First-principles data

| Crystal | Symmetry | System | Theory | Remark | Result | measured |
|---|---|---|---|---|---|---|
| CuBiOTe | P4/nmm | - | MACE-MPA-0 (machine-learned potential) | - | volume per atom 20.0 Å³ per atom | - |
| HfZr3O8 | P-42m | - | DFT-PBE | - | unit cell dimension a 5.111 Å; cell length c 5.267 Å | - |
| Ge3Si (10-10) surface | P63mc | 10.4 Å film, hydrogen-capped | DFT (LDA) | - | ionization potential 4.55 eV | - |
| Pt3TeSe5 | P3m1 | neutral Se vacancy (VSe) (site 5 of 5), 36-atom cell, from the pure elements | PBE+D3(BJ) | - | defect formation enthalpy ΔHf 2.19 eV | - |
| MoSSe | Cm | - | rev-vdW-DF2 | - | volume per atom 19.2 Å³ per atom | - |
| carobbiite (KF) | - | (001) slab, 8.1 Å film | DFT-PBEsol | - | ionization potential 5.79 eV | KF (Fm-3m): ionisation energy 10.44 eV (photoelectric threshold) |
| MnFe3 (010) surface | Cmmm | 3.9 Å film | optB88-vdW | doubtful | specific surface energy 2.82 J/m² | - |
| Ca8Bi3SbO2 | Amm2 | - | DFT (LDA) | - | volume per atom 24.7 Å³ per atom | - |
| Ta2W3CN4 | P-6m2 | - | rSCAN | - | N(E) within ~0.4 eV of EF 0.365 states/eV per atom | - |
| AlGaN2 (11-20) surface | P3m1 | 9.4 Å film | PBE0@PBE | - | calculated minimum vertical band gap 4.338 eV | - |
| Sb4Se3Te3 | Pm | sheet, 1 layer | DFT (LDA) | doubtful | ionization potential 5.13 eV | - |
| O'3-NaNiO2 | C2/m | - | DFT-r2SCAN | - | maximum local spin moment 0.848 μB | ordered moment 1 μB (monoclinic Jahn-Teller distorted layered structure, powder, for Ni, neutron diffraction) |
| AsFe2SbO6 | R3m | neutral O vacancy (VO) (2-fold site), 30-atom cell, from the pure elements | DFT-PBE | - | defect formation enthalpy ΔHf 3.15 eV | - |
| TaNbC (11-20) surface | P3m1 | 4.7 Å film | DFT-PBEsol | - | average nearest-neighbour interatomic distance 2.092 Å; film thickness (nucleus to nucleus) 2.969 Å; minimum interatomic distance 2.063 Å | - |
| Hf2ZrCN2 | Imm2 | neutral N vacancy (VN) (site 2 of 2), 30-atom cell | DFT-PBE | - | N(E) within ~0.4 eV of EF 0.267 states/eV per atom | - |
| Fe4Ni (110) surface | I4/m | 4.4 Å film | DFT-r2SCAN | - | N(E) within ~0.2 eV of EF 1.027 states/eV per atom; spin polarisation near the Fermi level -64.04 %; maximum local spin moment 3.109 μB | - |